crystal, symmetry, case, method, remark, result, measured
K2NaInP2, Ibam, electron carriers, HSE06 + SOC, -, Seebeck coefficient at 900 K (doping 1e+18 per cm³) -458 μV/K; Seebeck coefficient at 900 K (doping 1e+19 per cm³) -271 μV/K; Seebeck coefficient at 900 K (doping 1e+20 per cm³) -152 μV/K, -
ordered Hf0.75Zr0.25S2, R-3m, calculated at 300 K, r2SCAN+rVV10, -, frequency below which heat is carried (50%) 33 cm-1; frequency below which heat is carried (90%) 102 cm-1, -
MgCN2, R-3m, -, r2SCAN, -, thermal expansion at 300 K (a) 15.2 ppm/K; thermal expansion at 300 K (b) 15.2 ppm/K; thermal expansion at 300 K (c) 3.2 ppm/K, -
NaZn(CO3)(OH), Pc, hole carriers, r2SCAN + SOC, -, Seebeck coefficient at 600 K (doping 1e+18 per cm³) 792 μV/K; Seebeck coefficient at 600 K (doping 1e+19 per cm³) 594 μV/K; Seebeck coefficient at 600 K (doping 1e+20 per cm³) 396 μV/K; Seebeck coefficient at 600 K (doping 1e+21 per cm³) 205 μV/K, -
β-K2Hg3Ge2S8, -, calculated at 300 K, r2SCAN+rVV10, -, frequency below which heat is carried in 100 nm grains (50%) 28 cm-1; frequency below which heat is carried in 100 nm grains (90%) 101 cm-1, -
Fe2O3, Pna21, -, r2SCAN+U, -, volume 10.7 Å³ per atom, volume 10.56 Å³/atom (diffraction)
La7Rh3, P63mc, -, r2SCAN, -, rms displacement along one axis at 298 K (La) 0.128 Å; rms displacement along one axis at 298 K (Rh) 0.149 Å, -
Ta7Ir6B8, P6/m, -, r2SCAN, -, percent change of axes for 1 percent of volume (a) 0.27; percent change of axes for 1 percent of volume (c) 0.46, -
Na2AgAs, Cmcm, -, r2SCAN + SOC, "The undoped crystal's own electrons and holes change the coefficient by 10 μV/K or more up to 10¹⁸ per cm³ at 900 K, and the second set's often at heavier doping and lower temperature too. Those values hang on the gap, and on giving electrons and holes the same relaxation time. r2SCAN usually makes a gap too narrow. HSE06 gives these bands a gap of 1.22 eV", undoped carriers of each sign (600 K) 4.2e+15 per cm³; undoped carriers of each sign (900 K) 2.4e+17 per cm³, -
GeB4O7, Pmn21, -, r2SCAN, -, electronic permittivity 3.52; ionic permittivity 7.04; refractive index 1.88; birefringence 0.046; reflectance below the gap 0.093; electronic polarisability 10.8 Å³ per formula unit, -
Na10SrSn12, I-43m, -, r2SCAN, -, largest shear thickness coupling k2 1.0 %; largest clamped film e31f 0.16 C/m²; largest harvesting figure 0.17 GPa, -
ScCuSi, Pnma, -, r2SCAN + SOC, "The undoped crystal's own electrons and holes change the coefficient by 10 μV/K or more up to 10²¹ per cm³ at 300 K, up to 10²¹ at 600 K and up to 10²¹ at 900 K, and the second set's often at heavier doping and lower temperature too. Those values hang on the overlap, and on giving electrons and holes the same relaxation time. r2SCAN can close a real gap. HSE06 gives these bands no gap", undoped carriers of each sign (300 K) 1.3e+21 per cm³; undoped carriers of each sign (600 K) 1.4e+21 per cm³; undoped carriers of each sign (900 K) 1.6e+21 per cm³, -